Simulation summary

r2SCAN meta-GGA run on Sr5MgS6 (C2/m, #12) finished: cell volume per atom = 26.0 Å³/atom
r2SCAN meta-GGA run on Al3Ru2 (P-3m1, #164), in the unit cell of Al3Ni2 (remark: without LO-TO splitting) finished: ω_max(Γ) = 459 1/cm
SevenNet-0 (machine-learned potential) run on Sc2RuNi (P4/mmm), at 10 GPa (remark: without LO-TO splitting) finished: ω_max(Γ) = 268 1/cm
GGA-PBEsol run on Hg2GeSiSb4 (I-4) (remark: without LO-TO splitting) finished: ω_max(Γ) = 313 1/cm
GGA-PBEsol run on Ge7Si9 (R3m, #160) finished: cell volume per atom = 21.1 Å³/atom
r2SCAN meta-GGA run on Ag2CdSiS4 (Pmn21, #31), -1.2% (010) biaxial strain finished: distance from silicon to the furthest atom in its first coordination sphere = 2.141 angstrom, ε_⊥ (normal to the (010) plane) = 1.476 %
r2SCAN meta-GGA run on Sr3Sc2O6 (I4/mmm, #139), +2.4% (001) biaxial strain finished: half-trace of the in-plane stress tensor (compression negative) = 5.373 GPa
DFT-LDA run on Mg2STe (P3m1) (remark: doubtful: it includes the strain energy of another functional's geometry) finished: relative energy E_rel (reference: R3m structure) = -7.08 meV/atom
PET-MAD-S 1.6 (machine-learned potential) run on Sc2N (P63mc, #186) finished: lowest optical phonon frequency at Γ (imaginary shown as negative) = 63.54 1/cm
HSE06 hybrid DFT run on W4Nb2C3Si3 (P3m1, #156) finished: theoretical band gap = 0.00 eV
DFT-LDA run on CaYSbS (R3m, #160) finished: enthalpy of formation = -1.75 eV atom⁻¹
DFT-LDA run on MgCo2In (Fm-3m, #225) finished: enthalpy of formation = 0.01 eV atom⁻¹
HSE06 hybrid DFT run on Pt2NiGa (P4/mmm) (remark: doubtful: the run may have ended in a false, metastable or unconverged electronic or spin state) finished: DOS within ~0.2 eV of E_F = 0.273 states/eV per atom, spin polarization near E_F = -42.50 %, C11 = 222.4 GPa, C12 = 248.4 GPa, C13 = 155.7 GPa, C33 = 301.8 GPa
r2SCAN meta-GGA run on MoP2 (C2/m, #12), under an applied pressure of 12 GPa finished: distance from phosphorus to the furthest atom in its first coordination sphere = 2.727 angstrom, ΔV/V = -5.633 %
SevenNet-0 (machine-learned potential) run on ZnCdTe2 (Pmn21, #31) finished: cell volume per atom = 34.3 Å³/atom
PET-OMat-S+D3(BJ) (machine-learned potential) run on BaMg2P2O8 (R-3, #148) finished: cell volume per atom = 12.2 Å³/atom
GGA-PBEsol run on TiMoCN (R-3m, #166) finished: C33 = 456.2 GPa, C44 = 207.0 GPa, ν_H = 0.291, isotropic aggregate V_P = 8.564 km/s, S-wave velocity of the polycrystalline material = 4.650 km/s, Debye characteristic temperature from elastic data = 722.3 K
r2SCAN meta-GGA run on Nb2ZnC (P63/mmc, #194), -1% (10-10) biaxial strain finished: theoretical band gap = 0.00 eV
r2SCAN meta-GGA run on SrCdO2 (Pnma) finished: crystal density = 6.372 g/cc, average nearest-neighbor distance = 2.318 angstrom, lattice parameter a = 5.973 angstrom, cell length b = 3.459 angstrom, c lattice constant = 11.71 angstrom, average distance from the Cd site to its 4 nearest neighbors = 2.256 angstrom
r2SCAN meta-GGA run on Cs3TaO2S2 (Imm2, #44), under an applied pressure of 1.5 GPa finished: lowest optical phonon frequency at Γ (imaginary shown as negative) = -72.51 1/cm, mean clamped-ion dielectric constant = 3.113, polarization-averaged long-wavelength refractive index = 1.764
HSE06 hybrid DFT run on W3MoSe2Te6 (P3m1, #156) finished: theoretical lowest direct band-gap energy E_dir = 0.589 eV
GGA-PBEsol run on YAg5Sb (P4/mmm) finished: lowest optical phonon frequency at Γ (imaginary shown as negative) = 39.83 1/cm
vdW-DF-C09 run on HfIn2 (P4/mmm) finished: cell volume per atom = 23.0 Å³/atom
PET-MAD-S 1.6 (machine-learned potential) run on BaSc2As2 (I4/mmm, #139) finished: incompressibility = 49 GPa
GLLB-SC run on TiSn3C4 (P3m1, #156) finished: hole effective mass (harmonic mean over directions) = 0.465 m₀
DFT-LDA run on MgCd2ZnS4 (P-42m, #111) finished: incompressibility = 70 GPa
MACE-MPA-0 (machine-learned potential) run on K2TlAsCl6 (R3) finished: enthalpy of formation = -1.39 eV atom⁻¹
optB88-vdW run on Mn5Fe3 (R32) (remark: doubtful: it includes the strain energy of another functional's geometry) finished: enthalpy of formation = 0.29 eV atom⁻¹
HISS run on RbKS5 (Cm, #8), under an applied pressure of 3 GPa finished: theoretical band gap = 2.79 eV
rVV10 run on TiSiO4 (P2/c) finished: effective mass of electrons = 1.62 m₀
r2SCAN meta-GGA run on LiZnP (P4/nmm, #129) finished: cell volume per atom = 15.9 Å³/atom; vs measured: LiZnP (F-43m): volume = 16.08 Å³/atom (diffraction)
GGA-PBEsol run on ZrPd2Zn (P63/mmc, #194) finished: incompressibility = 159 GPa